Calculated properties

r2SCAN gives Al6Fe4MnCd4S20 (I-42m) (remark: the magnetic order is undecided) a largest atomic magnetic moment of 4.05 μB, a saturation magnetization of 0.08 T and an energy of the lowest non-ferromagnetic order relative to the ferromagnetic state of -461 meV per magnetic atom.

r2SCAN+rVV10 gives cobalt gold telluride (CoAu2Te5) (P-1) (remark: the magnetic order is undecided) a largest atomic magnetic moment of 0.08 μB, a saturation magnetization of 0.00 T, an absolute value of the spin polarization at EF of 6 % and an energy of the lowest non-ferromagnetic order relative to the ferromagnetic state of 0.0 meV per magnetic atom.

r2SCAN+U+rVV10 predicts that Na2VI4 (I41/amd) has a largest atomic magnetic moment of 2.73 μB, a saturation magnetization of 0.00 T and an energy of the lowest non-ferromagnetic order relative to the ferromagnetic state of -2 meV per magnetic atom.

r2SCAN+U predicts that yttrium magnesium molybdenum oxide (Y2MgMoO6) (Pmmn) has a largest atomic magnetic moment of 0.98 μB, a saturation magnetization of 0.00 T and an energy of the lowest non-ferromagnetic order relative to the ferromagnetic state of -57 meV per magnetic atom.

r2SCAN+U gives lithium manganese oxide (Li13Mn17O40) (P-1) (remark: the magnetic order is undecided) a largest atomic magnetic moment of 3.32 μB, a saturation magnetization of 0.66 T and an energy of the lowest non-ferromagnetic order relative to the ferromagnetic state of -1 meV per magnetic atom.

r2SCAN+rVV10 gives intermetallic Mn3Sn (Pmmn) a largest atomic magnetic moment of 3.96 μB, a saturation magnetization of 0.56 T, an absolute value of the spin polarization at EF of 66 % and an energy of the lowest non-ferromagnetic order relative to the ferromagnetic state of -36.2 meV per magnetic atom. Experiment gives Mn3Sn (phase not stated) an ordered moment of 3 μB (for Mn, approximate, non-collinear 120 degree order).

r2SCAN predicts that TaCo6Ni (P4/mmm) has a largest atomic magnetic moment of 2.09 μB, a saturation magnetization of 1.09 T, an absolute value of the spin polarization at EF of 83 % and an energy of the lowest non-ferromagnetic order relative to the ferromagnetic state of 13 meV per magnetic atom.

r2SCAN predicts that copper zirconium oxide (Cu2ZrO4) (P-1) has a largest atomic magnetic moment of 0.60 μB, a saturation magnetization of 0.00 T and an energy of the lowest non-ferromagnetic order relative to the ferromagnetic state of -38 meV per magnetic atom.

r2SCAN gives Ti2MoCrB8 (R3m) a largest atomic magnetic moment of 0.96 μB, a saturation magnetization of 0.00 T, an absolute value of the spin polarization at EF of 0.00 % and an energy of the lowest non-ferromagnetic order relative to the ferromagnetic state of -31 meV per magnetic atom.

r2SCAN predicts that KMn2P2 (I4/mmm) has a largest atomic magnetic moment of 3.45 μB, a saturation magnetization of 0.00 T, an absolute value of the spin polarization at EF of 0.00 % and an energy of the lowest non-ferromagnetic order relative to the ferromagnetic state of -297 meV per magnetic atom.

r2SCAN+rVV10 predicts that cobalt gallium antimonide (CoGaSb2) (Cmce) has a largest atomic magnetic moment of 1.21 μB, a saturation magnetization of 0.00 T, an absolute value of the spin polarization at EF of 0.00 % and an energy of the lowest non-ferromagnetic order relative to the ferromagnetic state of -20 meV per magnetic atom.

r2SCAN gives YGdBaSiTe2 (P3m1) (remark: the magnetic order is undecided) a largest atomic magnetic moment of 7.06 μB, a saturation magnetization of 0.00 T and an energy of the lowest non-ferromagnetic order relative to the ferromagnetic state of -3 meV per magnetic atom.

r2SCAN predicts that lithium cobalt iron sulfide (Li4CoFeS4) (P1) has a largest atomic magnetic moment of 3.18 μB, a saturation magnetization of 0.07 T and an energy of the lowest non-ferromagnetic order relative to the ferromagnetic state of -93 meV per magnetic atom.

r2SCAN gives gadolinium magnesium oxide (Gd2Mg2O5) (Cmcm) a largest atomic magnetic moment of 6.84 μB, a saturation magnetization of 0.00 T and an energy of the lowest non-ferromagnetic order relative to the ferromagnetic state of -2 meV per magnetic atom.

r2SCAN+U predicts that vanadium oxide (VO2) (Pmn21) has a largest atomic magnetic moment of 0.82 μB, a saturation magnetization of 0.39 T and an energy of the lowest non-ferromagnetic order relative to the ferromagnetic state of 4 meV per magnetic atom.

r2SCAN+U gives strontium vanadium oxide (Sr3VO5) (P4/ncc) (remark: the magnetic order is undecided) a largest atomic magnetic moment of 0.72 μB, a saturation magnetization of 0.08 T and an energy of the lowest non-ferromagnetic order relative to the ferromagnetic state of 0.0 meV per magnetic atom.

HSE06 gives ReTaBaNaO6 (P63mc) a largest atomic magnetic moment of 1.18 μB and a saturation magnetization of 0.00 T.

r2SCAN predicts that Zn3PtPdIrCoCr (P4/nmm) has a largest atomic magnetic moment of 2.86 μB, a saturation magnetization of 0.00 T, an absolute value of the spin polarization at EF of 0.00 % and an energy of the lowest non-ferromagnetic order relative to the ferromagnetic state of -69 meV per magnetic atom.

r2SCAN+rVV10 gives NbSeF2 (P-1) a largest atomic magnetic moment of 0.73 μB and an energy of the lowest non-ferromagnetic order relative to the ferromagnetic state of -38 meV per magnetic atom.

r2SCAN gives titanium cobalt gallium germanide (Ti3Co3GaGe2) (P-62m) a largest atomic magnetic moment of 1.40 μB, a saturation magnetization of 0.00 T, an absolute value of the spin polarization at EF of 0.00 % and an energy of the lowest non-ferromagnetic order relative to the ferromagnetic state of -10 meV per magnetic atom.

r2SCAN predicts that NaAg2F6 (C2/c) has a largest atomic magnetic moment of 0.43 μB, a saturation magnetization of 0.00 T and an energy of the lowest non-ferromagnetic order relative to the ferromagnetic state of -18 meV per magnetic atom.

r2SCAN+rVV10 gives yttrium scandium zirconium phosphide (Y2Sc2ZrP3) (C2221) a largest atomic magnetic moment of 0.31 μB, a saturation magnetization of 0.00 T, an absolute value of the spin polarization at EF of 0.00 % and an energy of the lowest non-ferromagnetic order relative to the ferromagnetic state of -22 meV per magnetic atom.

HSE06 predicts that bismuth niobium rhenium oxide (BiNbReO6) (P21) has a largest atomic magnetic moment of 1.37 μB, a saturation magnetization of 0.00 T and an energy of the lowest non-ferromagnetic order relative to the ferromagnetic state of -46 meV per magnetic atom.

r2SCAN gives YMn2Si2 (I4/mmm) a largest atomic magnetic moment of 2.37 μB, a saturation magnetization of 0.00 T, an absolute value of the spin polarization at EF of 0.00 % and an energy of the lowest non-ferromagnetic order relative to the ferromagnetic state of -27.9 meV per magnetic atom. In experiments on YMn2Si2 (I4/mmm), the ordered moment is 2.4 μB (for Mn, 80 K, neutron powder diffraction).